crystal & space group & observed & theory & computed E$_g$ [eV] \\
\hline
trigonal elemental selenium & P3$_2$21, No. 154 & band gap 1.85 eV & r2SCAN & 0.66 \\